Simulation summary

According to PET-OMat-S (machine-learned potential), BHfW in P3m1, No. 156 (using the HfWC cell parameters) has a second-order elastic constant C44 of 83.10 GPa, a polycrystalline Poisson's ratio ν (Hill average) of 0.335, an isotropic aggregate V_P of 4.894 km s⁻¹, a transverse elastic wave velocity in the polycrystal of 2.438 km s⁻¹ and a Debye characteristic temperature from elastic data of 336.7 K.
At the Stillinger-Weber (force field) level, Cd5HgS2Se4 in P3m1 shows a second-order elastic constant C44 of 28.69 GPa, a polycrystalline Poisson's ratio ν (Hill average) of 0.262, an isotropic aggregate V_P of 4.069 km s⁻¹, a transverse elastic wave velocity in the polycrystal of 2.311 km s⁻¹ and a Debye characteristic temperature from elastic data of 255.7 K.
According to PET-MAD-S 1.6 (machine-learned potential), Zn2SeTe in R-3m has a second-order elastic constant C44 of 34.82 GPa, a polycrystalline Poisson's ratio ν (Hill average) of 0.286, an isotropic aggregate V_P of 4.131 km s⁻¹, a transverse elastic wave velocity in the polycrystal of 2.263 km s⁻¹ and a Debye characteristic temperature from elastic data of 272.0 K.
At the PET-OMat-S (machine-learned potential) level, MoN2Nb in P4/mmm, No. 123 shows a second-order elastic constant C44 of 40.98 GPa and a polycrystalline Poisson's ratio ν (Hill average) of 0.379.
At the PBEsol level, B1 LaSe shows a second-order elastic constant C44 of 16.47 GPa, a polycrystalline Poisson's ratio ν (Hill average) of 0.305, an isotropic aggregate V_P of 4.337 km s⁻¹, a transverse elastic wave velocity in the polycrystal of 2.299 km s⁻¹ and a Debye characteristic temperature from elastic data of 254.1 K. In experiments on it, the Debye temperature is 231 K (NaCl type, calorimetric, from specific heat at helium temperatures).
At the PET-OMat-S (machine-learned potential) level, Sb4Si3 in P6_3/m, No. 176 shows a second-order elastic constant C44 of 9.30 GPa.
At the SevenNet-0 (machine-learned potential) level, Ti4CrFe2Co in R3m shows a second-order elastic constant C44 of 53.96 GPa.
According to PET-OMAD-S (machine-learned potential), STeZn2 in P3m1, No. 156 has a second-order elastic constant C44 of 19.84 GPa, a polycrystalline Poisson's ratio ν (Hill average) of 0.306, an isotropic aggregate V_P of 4.282 km s⁻¹, a transverse elastic wave velocity in the polycrystal of 2.263 km s⁻¹ and a Debye characteristic temperature from elastic data of 263.0 K.
According to SevenNet-0 (machine-learned potential), HgBa2Ca2Zn3O8 in P4/mmm has a second-order elastic constant C44 of 18.62 GPa, a polycrystalline Poisson's ratio ν (Hill average) of 0.303, an isotropic aggregate V_P of 4.585 km s⁻¹, a transverse elastic wave velocity in the polycrystal of 2.437 km s⁻¹ and a Debye characteristic temperature from elastic data of 324.0 K.
At the SevenNet-l3i5 (machine-learned potential) level, Al4AsPSb2 in R3m, No. 160 shows a second-order elastic constant C44 of 23.23 GPa, a polycrystalline Poisson's ratio ν (Hill average) of 0.304, an empirically estimated Vickers hardness of 3.863 GPa, an isotropic aggregate V_P of 4.990 km s⁻¹, a transverse elastic wave velocity in the polycrystal of 2.649 km s⁻¹ and a Debye characteristic temperature from elastic data of 297.3 K.
At the PET-MAD-S 1.6 (machine-learned potential) level, Pb3S2Se in P-3m1, No. 164 shows a second-order elastic constant C44 of 40.21 GPa, a polycrystalline Poisson's ratio ν (Hill average) of 0.293, an isotropic aggregate V_P of 3.380 km s⁻¹, a transverse elastic wave velocity in the polycrystal of 1.828 km s⁻¹ and a Debye characteristic temperature from elastic data of 200.8 K.
According to PET-OMAD-S (machine-learned potential), B2In2PSb3 in P3m1, No. 156 has a second-order elastic constant C44 of 26.61 GPa.
According to PET-OMAD-S (machine-learned potential), CdTe6Zn5 in P3m1, No. 156 has a second-order elastic constant C44 of 18.48 GPa.
At the PW91 level, AgCl2Rb in P-3m1, No. 164 shows a second-order elastic constant C44 of 5.59 GPa.
At the SevenNet-l3i5 (machine-learned potential) level, C2NbSi in P6_3mc, No. 186 shows a second-order elastic constant C44 of 33.48 GPa, a polycrystalline Poisson's ratio ν (Hill average) of 0.350, an isotropic aggregate V_P of 7.295 km s⁻¹, a transverse elastic wave velocity in the polycrystal of 3.501 km s⁻¹ and a Debye characteristic temperature from elastic data of 506.1 K.
According to MACE-MPA-0+D3(BJ) (machine-learned potential), Hf3S10Zr2 in P-3m1, No. 164 has a second-order elastic constant C44 of 7.29 GPa.
According to PBE, GaIn2LuO6 in R3, No. 146 has a second-order elastic constant C44 of 57.78 GPa, a polycrystalline Poisson's ratio ν (Hill average) of 0.324, an isotropic aggregate V_P of 5.571 km s⁻¹, a transverse elastic wave velocity in the polycrystal of 2.843 km s⁻¹ and a Debye characteristic temperature from elastic data of 408.0 K.
According to LDA, AgLi2Pb in F-43m, No. 216 has a second-order elastic constant C44 of 42.76 GPa and a polycrystalline Poisson's ratio ν (Hill average) of 0.326.
According to PET-OMat-S (machine-learned potential), α-Co in P6_3/mmc, No. 194 has a second-order elastic constant C44 of 80.31 GPa, a polycrystalline Poisson's ratio ν (Hill average) of 0.244, an isotropic aggregate V_P of 5.505 km s⁻¹, a transverse elastic wave velocity in the polycrystal of 3.205 km s⁻¹ and a Debye characteristic temperature from elastic data of 479.1 K. Measurements on it find a C44 of 75.5 GPa (single crystal, 300 K), a Poisson's ratio of 0.31 (hexagonal), a longitudinal speed of sound of 5.73 km/s (298 K), a transverse speed of sound of 3000 m/s and a Debye temperature of 445 K (low-temperature value).
According to PBEsol, CsCl-type AgMg has a second-order elastic constant C44 of 55.70 GPa, a polycrystalline Poisson's ratio ν (Hill average) of 0.310, an isotropic aggregate V_P of 4.300 km s⁻¹, a transverse elastic wave velocity in the polycrystal of 2.258 km s⁻¹ and a Debye characteristic temperature from elastic data of 288.4 K. Experimentally, it has a C44 of 47.55 GPa (beta', single crystal, 300 K).
According to MACE-MPA-0 (machine-learned potential), GaNbO6Pb2 in P4/mmm, No. 123 has a second-order elastic constant C44 of 65.08 GPa.
According to LDA, BiPS4 in I-4, No. 82 (using the InPS4 cell parameters) (remark: doubtful) has a second-order elastic constant C44 of -105.5 GPa.
At the PBEsol level, fcc Ir in Fm-3m, No. 225 shows a second-order elastic constant C44 of 283.7 GPa. Experiment gives Ir (Fm-3m) a C44 of 256 GPa (single crystal, 300 K).
At the PBEsol level, N5Sc4Y in R-3m, No. 166 shows a second-order elastic constant C44 of 152.8 GPa, a polycrystalline Poisson's ratio ν (Hill average) of 0.197, an isotropic aggregate V_P of 9.196 km s⁻¹, a transverse elastic wave velocity in the polycrystal of 5.648 km s⁻¹ and a Debye characteristic temperature from elastic data of 816.1 K.
At the EAM (force field) level, AlCoTi in P3m1, No. 156 (remark: doubtful: it relaxed to a cell whose proportions differ from the given one's by over 8%) shows a second-order elastic constant C44 of 37.10 GPa, a polycrystalline Poisson's ratio ν (Hill average) of 0.316, an isotropic aggregate V_P of 5.706 km s⁻¹, a transverse elastic wave velocity in the polycrystal of 2.961 km s⁻¹ and a Debye characteristic temperature from elastic data of 398.8 K.
At the PBEsol level, MnRh in Pm-3m, No. 221 shows a second-order elastic constant C44 of 123.6 GPa, a maximum local spin moment of 3.391 μ_B, a polycrystalline Poisson's ratio ν (Hill average) of 0.300, an isotropic aggregate V_P of 5.831 km s⁻¹, a transverse elastic wave velocity in the polycrystal of 3.115 km s⁻¹ and a Debye characteristic temperature from elastic data of 436.7 K. In the lab, MnRh (tetragonal CuAu (L1_0) type, P4/mmm) shows an ordered moment of 2.3 μB (for Mn, 77 K, neutron diffraction).
At the MACE-MPA-0 (machine-learned potential) level, PbRu4Si3 in R3, No. 146 shows a second-order elastic constant C44 of 78.64 GPa, a polycrystalline Poisson's ratio ν (Hill average) of 0.293, an isotropic aggregate V_P of 5.085 km s⁻¹, a transverse elastic wave velocity in the polycrystal of 2.752 km s⁻¹ and a Debye characteristic temperature from elastic data of 370.8 K.
According to SevenNet-0 (machine-learned potential), Ca2PbH6 in P-3m1 has a second-order elastic constant C44 of 23.65 GPa.
According to PBE, InGaSb2 in P3m1 (remark: doubtful) has a second-order elastic constant C44 of 18.38 GPa, a polycrystalline Poisson's ratio ν (Hill average) of 0.261, an empirically estimated Vickers hardness of 3.399 GPa, an isotropic aggregate V_P of 3.609 km s⁻¹, a transverse elastic wave velocity in the polycrystal of 2.053 km s⁻¹ and a Debye characteristic temperature from elastic data of 211.2 K.
At the PET-OMat-S (machine-learned potential) level, Al2GaP2Sb in P3m1, No. 156 shows a second-order elastic constant C44 of 29.19 GPa, a polycrystalline Poisson's ratio ν (Hill average) of 0.271, an empirically estimated Vickers hardness of 5.111 GPa, an isotropic aggregate V_P of 5.486 km s⁻¹, a transverse elastic wave velocity in the polycrystal of 3.074 km s⁻¹ and a Debye characteristic temperature from elastic data of 354.4 K.
At the SevenNet-0 (machine-learned potential) level, GeSi2Ti3V3 in P-6, No. 174 shows a second-order elastic constant C44 of 63.45 GPa.
At the MACE-MPA-0 (machine-learned potential) level, AuBiCs2I6 in P4/mmm, No. 123 shows a second-order elastic constant C44 of 5.24 GPa, a polycrystalline Poisson's ratio ν (Hill average) of 0.297, an isotropic aggregate V_P of 2.199 km s⁻¹, a transverse elastic wave velocity in the polycrystal of 1.183 km s⁻¹ and a Debye characteristic temperature from elastic data of 108.7 K.